{"formula": "ZrTe3", "sg": "P2_1/m, no. 11", "lab value": "volume 28.95 Å³/atom (293 K, diffraction)", "xc": "rVV10", "average volume per atom [Å3/atom]": 30.6}
{"formula": "ordered InP0.4Sb0.6", "sg": "Cm, no. 8", "case": "tin incorporated on the indium sublattice (Sn_In) (site 3 of 5), 1 in 15", "xc": "r²SCAN+rVV10", "remark": "doubtful", "total magnetization of the cell [μ_B]": 0.111, "highest spin moment of any atom [μ_B]": 0.018}
{"formula": "BaSr2Fe2O6", "sg": "I4/mmm, no. 139", "case": "(101)-oriented surface, 3.8 Å film", "xc": "PBEsol", "remark": "not the ground state", "highest spin moment of any atom [μ_B]": 3.553}
{"formula": "Al2InSb3", "sg": "Cmc2_1, no. 36", "xc": "PBEsol", "ΔE_f [eV atom⁻¹]": -0.09}
{"formula": "Co2AlSi2", "sg": "P-3m1, no. 164", "xc": "SOGGA", "electronic DOS in a window of about ±0.4 eV centered on the Fermi energy [states/eV per atom]": 0.329}
{"formula": "YCoSn", "sg": "Pnma, no. 62", "case": "(100)-oriented surface, 3.6 Å film", "xc": "r2SCAN", "E_vac − E_VBM [eV]": 3.46}
{"formula": "SrSiO3", "sg": "Pna2_1, no. 33", "case": "(010)-oriented surface, 11.3 Å film", "xc": "HSE06", "theoretical smallest direct gap [eV]": 5.311}
{"formula": "KLiHgF6", "sg": "P312, no. 149", "case": "(11-20)-oriented surface, 5.4 Å film", "xc": "PBEsol", "EA [eV]": 7.20}
{"formula": "Y2Ge3N4O3", "case": "(100)-oriented slab, about 8 Å thick (on the ordered crystal's own axes), with P for the outermost N", "xc": "r2SCAN", "theoretical band gap [eV]": 0.29}
{"formula": "WMoSi3C5", "sg": "R3m, no. 160", "case": "germanium incorporated on the carbon sublattice (Ge_C) (next to 1 Mo and 3 Si), 1 in 20", "xc": "PBEsol", "remark": "doubtful: the average over energy may be far from the value at the Fermi level itself, and can even change the other way", "electronic DOS in a window of about ±0.4 eV centered on the Fermi energy [states/eV per atom]": 0.388}
{"formula": "Ba6TiO8", "sg": "Fm-3m", "xc": "HSE06+BSE", "BSE refractive index at 589 nm": 2.103}
{"formula": "β-ZnP2", "case": "B substituting for Zn (site 1 of 2), 1 in 8", "xc": "r2SCAN", "remark": "doubtful: the k-mesh, or the interpolation on it, may be too coarse", "total magnetization of the cell [μ_B]": 0.307, "highest spin moment of any atom [μ_B]": 0.044}